DFT results

Compound; Space group; Case; Theory; Valence band maximum below the vacuum level [eV]; measured
anatase (titanium dioxide); -; (101)-oriented surface; r²SCAN+rVV10; 7.75; ionisation energy 8.07 eV ((101) face, photoelectron spectroscopy)
trigonal Ca4ThGe3; P-31m; (0001)-oriented surface; r2SCAN meta-GGA; 2.50; -
SiTe2; I-42d; (101) surface; r²SCAN+rVV10; 5.44; -
monoclinic TlCa2VRe2O12; C2/c; (010)-oriented surface; r2SCAN meta-GGA; 6.85; -
trigonal Mg4Sb2O9; P-3c1; (0001)-oriented surface; r2SCAN meta-GGA; 6.00; -
cubic AsS3; P4_132; (110)-oriented surface; r²SCAN+rVV10; 5.84; -
tetragonal copper metasilicate (CuSiO3); P4/mbm; (110)-oriented surface; r²SCAN+U+rVV10; 6.89; -
trigonal Ba5O4F2; P-3m1; (0001)-oriented surface; r²SCAN+rVV10; 5.34; -